Task: estimate the rSCAN result for O3-NaRhO₂.
Answer: calculated band gap 1.66 eV
When it is measured, the band gap is 1.8 eV (298 K, UV-vis diffuse reflectance).

Q: What does DFT-LDA give for KRh₂P₂ (I4/mmm, No. 139)?
A: The calculated band gap is 0.00 eV.

Task: estimate the HSE06@PBE result for BAl₂As₃ (Imm2, No. 44).
Answer: calculated band gap 1.40 eV

Task: estimate the HSE06@PBE result for GaP (gallium phosphide) (+1.6% equibiaxial strain in (001)).
Answer: calculated band gap 1.96 eV
Experimentally, GaP (F-43m) has a band gap of 2.25 eV (p-type).

Task: estimate the AM05 result for AlN (aluminum nitride).
Answer: calculated band gap 4.23 eV
Experimentally, it has a band gap of 6.2 eV (adamantine, 300 K).

Task: estimate the GLLB-SC result for KBiS₂ (potassium bismuth sulfide) (R3̄m, No. 166) (lattice parameters set to TlBiS₂ values).
Answer: calculated band gap 2.85 eV
In the lab, unstrained KBiS2 (R-3m) shows a band gap of 1.55 eV (powder, diffuse reflectance).

Task: estimate the DFT-LDA result for InGa₂N₃ (P3m1, No. 156).
Answer: calculated band gap 0.59 eV

Task: estimate the DFT (PBE) result for hexagonal rhenium diboride (P = 12 GPa).
Answer: calculated band gap 0.00 eV

Q: What does HSE06@PBE give for K₂MgC₂O₆ (R3̄m, No. 166)?
A: The calculated band gap is 6.24 eV.

Task: estimate the DFT-LDA result for IrCuAl2 (P-6m2) (on the lattice of AgCuAl2).
Answer: calculated band gap 0.00 eV

Task: estimate the PBE0@PBE result for alpha-lithium oxide (P = 5 GPa).
Answer: calculated band gap 7.47 eV
When Li2O (Fm-3m) at ambient pressure is measured, the optical gap is 6.6 eV (optical absorption).

Q: What does PW91 give for GaAlN₂ (P4/mmm, No. 123)?
A: The calculated band gap is 1.08 eV.

Q: What does GW (G0W0@PBE) give for BaSr₃O₄ (Pm3̄m, No. 221)?
A: The calculated band gap is 3.78 eV.

Task: estimate the r2SCAN meta-GGA result for RbAgBr₂ (P4/mmm, No. 123).
Answer: calculated band gap 1.68 eV

Task: estimate the PBE0 result for CuAu-ordered Ga₂AsP.
Answer: calculated band gap 2.57 eV
In experiments on Ga2AsP (alloy, F-43m), the band gap is 2.0 eV (300 K).

Q: What does PBE0@PBE give for GaN (gallium nitride)?
A: The calculated band gap is 3.86 eV.
When GaN (P63mc) is measured, the band gap is 3.4 eV (2H).